First-principles data

[PET-OMAD-S (machine-learned potential)] LiScS2 in P-3m1: volume = 17.4 Å³ per atom
[r2SCAN] A15 Mo3Ga: volume = 15.1 Å³ per atom; vs experiment: volume = 15.11 Å³/atom (300 K, diffraction)